{"formula": "Bi2 O6 Sr1", "sg": "P-31m, trigonal", "measured": "optical gap = 2.0 eV (diffuse reflectance)", "xc": "HSE06", "computed bandgap energy [eV]": 2.70}
{"formula": "C8H7SbS2", "sg": "P21", "xc": "rVV10", "average volume per atom [A^3/atom]": 13.3}
{"formula": "Mg2CdZnS4", "sg": "Cm", "case": "R3m order", "xc": "v2-sregTM", "computed bandgap energy [eV]": 2.19}
{"formula": "HfNbS4", "sg": "P-3m1", "xc": "rVV10", "elastic stiffness coefficient c33 [GPa]": 49.43, "elastic stiffness coefficient c44 [GPa]": 12.71, "isotropic Poisson ratio (VRH)": 0.234}
{"formula": "Cr2Co", "sg": "Fd-3m", "xc": "OFR2", "average volume per atom [A^3/atom]": 11.0}
{"formula": "As1 Mg1 Pb2 Sb1", "sg": "Cmc2_1, orthorhombic", "xc": "PET-OMat-S (machine-learned potential)", "lowest zone-center optical phonon frequency (negative if imaginary) [cm-1]": 22.18}
{"formula": "Ba2PbZr3O9", "sg": "C2", "xc": "HSE06+BSE", "index of refraction n at a wavelength of 589 nm accounting for electron-hole attraction": 2.335}
{"formula": "Ca1 O6 Pb2 Ru1", "sg": "R3, rhombohedral", "case": "R3 order with 43% unlike pairs", "xc": "HSE06", "net magnetization [μ_B/atom]": 0.20}
{"formula": "Mn1 Mo1 V1 W1", "sg": "P4_2/mmc, tetragonal", "case": "+1% uniaxial strain along [001]", "xc": "PBEsol", "computed bandgap energy [eV]": 0.00}
{"formula": "CN2OSe2", "sg": "P212121", "xc": "PBEsol+D3", "remark": "doubtful: it includes the strain energy of another functional's geometry", "formation energy per atom [eV atom⁻¹]": 0.56}
{"formula": "Mo1 Pt2 Se5 Te1", "sg": "Cm, monoclinic", "xc": "PBEsol", "average volume per atom [A^3/atom]": 21.1}
{"formula": "Mn1 Pd9 Ta2", "sg": "I4/mmm, tetragonal", "case": "-2.4% uniaxial strain along [100]", "xc": "PBEsol", "remark": "not the ground state", "net magnetization [μ_B/atom]": 0.41}
{"formula": "Rb3NaAu2Bi2", "sg": "Pm", "xc": "r2SCANh", "computed lowest direct band-gap energy E_dir [eV]": 1.394}
{"formula": "K1 S2 Y1", "sg": "P6_3/mmc, hexagonal", "measured": "K1 S2 Y1 (R-3m): volume = 25.54 Å³/atom (293 K, diffraction)", "xc": "PBEsol", "average volume per atom [A^3/atom]": 25.0}
{"formula": "C1 Ga1 Hf1 Zr1", "sg": "P3m1, trigonal", "xc": "MACE-MPA-0 (machine-learned potential)", "bulk modulus B0 [GPa]": 121}
{"formula": "Al1 Co1 Pt1 Ti1", "sg": "F-43m, cubic", "xc": "WC", "average DOS within approximately ±0.2 eV of the Fermi level [states/eV per atom]": 0.838, "⟨vF⟩ [10⁵ m/s]": 2.252, "near-EF spin polarization [%]": -12.73, "elastic stiffness coefficient c11 [GPa]": 191.8, "elastic stiffness coefficient c12 [GPa]": 191.8, "elastic stiffness coefficient c44 [GPa]": 102.7}